Computed values

| Compound | Symmetry | System | Method | Remark | Average volume per atom [A^3/atom] | lab value |
|---|---|---|---|---|---|---|
| PbMgSeTe | P3m1 | at 4.5 GPa | CHGNet 0.3.0 (machine-learned potential) | - | 30.1 | - |
| BaCa2PAs | P4mm | -0.8% biaxial strain in the (100) plane | DFT-PBE | - | 36.3 | - |
| monoclinic Pd₂GeBi | Cm, No. 8 | +1% uniaxial strain along [100] | DFT-PBE | - | 19.5 | - |
| rhombohedral InB₄Sb₅ | R3m, No. 160 | - | DFT-PBEsol | - | 20.8 | - |
| orthorhombic barium strontium zirconium oxide BaSrZr₂O₆ | Amm2, No. 38 | -1.5% biaxial strain in the (010) plane | rigid-ion Morse (force field) | doubtful | 14.3 | - |
| trigonal barium cobalt copper oxide Ba₂CoCuO₆ | P3̄m1, No. 164 | -3% uniaxial strain along [0001] | DFT-PBEsol | - | 12.9 | - |
| AgIn2Sn2 | I4mm | -1.5% biaxial strain in the (001) plane | DFT-PBEsol | - | 23.7 | - |
| tetragonal tantalum oxide Ta₂O₅ | I4/mmm, No. 139 | - | DFT-PBE | - | 19.1 | Ta2O5 (Pmmm): volume = 12.73 Å³/atom (diffraction) |
| cubic LuIn₃ intermetallic | Pm3̄m, No. 221 | - | r2SCAN+SOC | - | 23.7 | volume = 23.59 Å³/atom (diffraction) |
| MgZnS2 | P-4m2 | - | DFT (LDA) | - | 20.1 | - |
| monoclinic GeSiN₂O | Cm, No. 8 | - | PET-OMat-S (machine-learned potential) | - | 13.1 | - |
| InBP2 | P-4m2 | - | PET-OMAD-S (machine-learned potential) | - | 17.5 | - |
| Sr2Ti2Sb2OF2 | I4/mmm | - | PET-OMat-S (machine-learned potential) | - | 20.2 | - |
| GeBiSbSe4 | I-4m2 | - | DFT-PBE | - | 27.4 | - |
| YInN2 | P-4m2 | - | DFT-PBEsol | - | 16.6 | - |
| tetradymite-type Sb₂SeTe₂ | R3̄m, No. 166 | - | PBE+D3(BJ) | - | 29.7 | volume = 30.32 Å³/atom (302 K, diffraction) |
| monoclinic ruthenium palladium silicide RuPdSi₂ | P2₁, No. 4 | - | DFT-PBEsol | - | 13.1 | - |
| orthorhombic Sn₂SiGeO₈ | Pmmm, No. 47 | - | DFT-PBEsol | - | 10.5 | - |
| PbSi4Ge5 | R3m | - | DFT-PBE | - | 23.9 | - |
| trigonal aluminum copper indium oxide AlCu₂InO₄ | P3̄m1, No. 164 | - | MACE-MPA-0 (machine-learned potential) | - | 12.3 | - |
| NbMo | Pm-3m | - | DFT-PBE | - | 17.0 | - |
| monoclinic hafnium titanium nitride Hf₂Ti₃N₅ | C2/m, No. 12 | +1% biaxial strain in the (001) plane | DFT (r2SCAN) | - | 10.6 | - |
| cubic perovskite YAlO₃ | - | - | DFT-PBEsol | - | 9.9 | YAlO3 (P63/mmc): volume = 12.34 Å³/atom (diffraction) |
| monoclinic titanium zirconium nitride Ti₃ZrN₄ | C2/m, No. 12 | - | DFT-PBEsol | - | 10.0 | - |
| orthorhombic Al₂In₂BiAs₂Sb | Pmm2, No. 25 | -2% uniaxial strain along [010] | DFT (r2SCAN) | - | 29.2 | - |
| CuAu-ordered Ga₂PAs | P4̄m2, No. 115 | - | DFT (LDA) | - | 20.9 | - |
| wurtzite GaN | P6₃mc, No. 186 | - | DFT-PBEsol | - | 11.4 | volume = 11.52 Å³/atom (diffraction) |
| rock-salt ScP | Fm3̄m, No. 225 | - | DFT-PBE | - | 18.8 | volume = 18.74 Å³/atom (diffraction) |
| tetragonal Sr₂NiTeO₆ | I4/m, No. 87 | +0.5% uniaxial strain along [001] | MACE-MPA-0 (machine-learned potential) | not the ground state | 13.0 | unstrained Sr2NiTeO6 (C2/m): volume = 12.33 Å³/atom (diffraction) |
| tetragonal tungsten phosphide WP | I4₁md, No. 109 | - | DFT-PBE | - | 14.6 | WP (Pnma): volume = 14.39 Å³/atom (diffraction) |
| Re2SSe2Te | P3m1 | - | rev-vdW-DF2 | - | 20.6 | - |
| Er2Ni4GaSi3 | P4mm | - | DFT-PBE | - | 15.1 | - |